Within r2SCAN, a (001) slab of GaOsMo5Si in P4mm (remark: on the Si side of (001), nearest to Si) is found to have a r2SCAN H2O* dissociation barrier of 0.03 eV and an ETS for H2O dissociation in r2SCAN of -0.81 eV.

Within r²SCAN+rVV10, In2LiK5NHS5 in P1 is found to have a bulk modulus B of 22 GPa.

Within r²SCAN+rVV10, MgK2SiS4 in C2 is found to have a cell volume per atom of 26.2 Å^3/atom.

Within PBEsol, the (101) surface of SrCu2Si2 in I4/mmm is found to have an electron work function of 2.46 eV.

Within r2SCAN, La2TlO2 in I4/mmm is found to have an elastic shear modulus of 31 GPa and a tensile modulus of 78 GPa.

Within r2SCAN, Rh4In3Li2NaF24 in R-3 is found to have a density of 4.82 g/cc, an energy relative to the most stable decomposition products of 19 meV atom⁻¹ and an atomisation energy per atom of 3.98 eV atom⁻¹.

Within r2SCAN, AlZr4C2 in P6_3/mmc is found to have a density of 5.68 g/cc, an energy relative to the most stable decomposition products of 64 meV atom⁻¹, an atomisation energy per atom of 6.67 eV atom⁻¹ and an electronic DOS g(EF) of 0.35 per eV per atom.

Within r2SCAN, Hf2BN in Cmcm is found to have a cell volume per atom of 12.3 Å^3/atom.

Within r2SCAN, BaCeO3 in Pnma is found to have an energy relative to the most stable decomposition products of -39 meV atom⁻¹.

Within r²SCAN+U, the (010) surface of CuAl2O4 in Imma (remark: perhaps lowered by a distortion) is found to have a surface energy of 1.99 J m⁻².

Within r2SCAN, MgZnAlO2(BO3) in P2/m is found to have a cell volume per atom of 9.1 Å^3/atom.

Within r²SCAN+rVV10, PdSiSe in Pca21 is found to have a density of 6.68 g/cc, an energy relative to the most stable decomposition products of 120 meV atom⁻¹ and an atomisation energy per atom of 4.46 eV atom⁻¹.

Within r2SCAN, Pt6NiCoMn8 in Ama2 is found to have a formation energy from the elements of -0.59 eV atom⁻¹.

Experimentally, ZrBaO3 (Pm-3m) has a volume of 14.73 Å³/atom (diffraction). Within r2SCAN, ZrBaO3 in P6_3/mmc is found to have a cell volume per atom of 15.5 Å^3/atom.

TiPbO4 in Pca2_1 was studied in r²SCAN+rVV10, where its bulk modulus B equals 169 GPa.

Measurements on Sb2Se3 (Pnma) find a volume of 26.92 Å³/atom (diffraction). Within HSE06+D3, Sb2Se3 in P2_1/c is found to have a cell volume per atom of 25.9 Å^3/atom.